Calculated properties

MACE-MPA-0 (a learned potential that was trained on PBE), at its own relaxed structure and not DFT's gives α-Sn2Pd a volume of 22.3 Å3/atom. In experiments on Sn2Pd (I41/acd), the volume is 21.37 Å³/atom (diffraction).
rVV10 predicts that Au2Lu (No. 139) has a volume of 20.8 Å3/atom.
BLYP predicts that CuTlSe2 (No. 122) has a volume of 28.8 Å3/atom. In experiments on it, the volume is 24.81 Å³/atom (diffraction).
rVV10 gives β-strontium cyanamide a volume of 17.2 Å3/atom. When it is measured, the volume is 17.12 Å³/atom (293 K, diffraction).
PBE+D3 predicts that cubic zinc telluride has a volume of 28.2 Å3/atom. As measured, it has a volume of 28.08 Å³/atom (diffraction).
vdW-DF-cx predicts that In2La2BaS7 (No. 55) has a volume of 23.9 Å3/atom.
AM05 gives In3Lu5 (No. 193) a volume of 26.1 Å3/atom.
r²SCAN+D4 predicts that CsCl-type AgMg has a volume of 17.8 Å3/atom. Experimentally, it has a volume of 18.16 Å³/atom (diffraction).
rev-vdW-DF2 predicts that ZnLi2Ge (No. 216) has a volume of 14.4 Å3/atom. Experimentally, it has a volume of 14.28 Å³/atom (diffraction).
r²SCAN+D3 predicts that alpha-Bi2O3 (P21/c) has a volume of 16.3 Å3/atom. As measured, it has a volume of 16.47 Å³/atom (diffraction).
optB86b-vdW predicts that PbVO5SeF (No. 61) has a volume of 14.4 Å3/atom. Measurements on it find a volume of 14.46 Å³/atom (293 K, diffraction).
GGA-PBE gives B2 AuY a volume of 23.4 Å3/atom. In experiments on it, the volume is 22.54 Å³/atom (diffraction).
r²SCAN+D3 predicts that InCsTe2 (No. 15) has a volume of 43.3 Å3/atom. Experiment gives InCsTe2 (C2/c) a volume of 42.56 Å³/atom (293 K, diffraction).
AM05 gives thiospinel manganese thiochromite a volume of 17.2 Å3/atom. When it is measured, the volume is 18.45 Å³/atom (diffraction).
HSE06+D3 gives Rb3Ti3O20P5 (No. 29) a volume of 13.5 Å3/atom.
r²SCAN+rVV10 gives α-SnSe (Pnma) a volume of 27.2 Å3/atom. Experiment gives SnSe (Fm-3m) a volume of 27.27 Å³/atom (diffraction).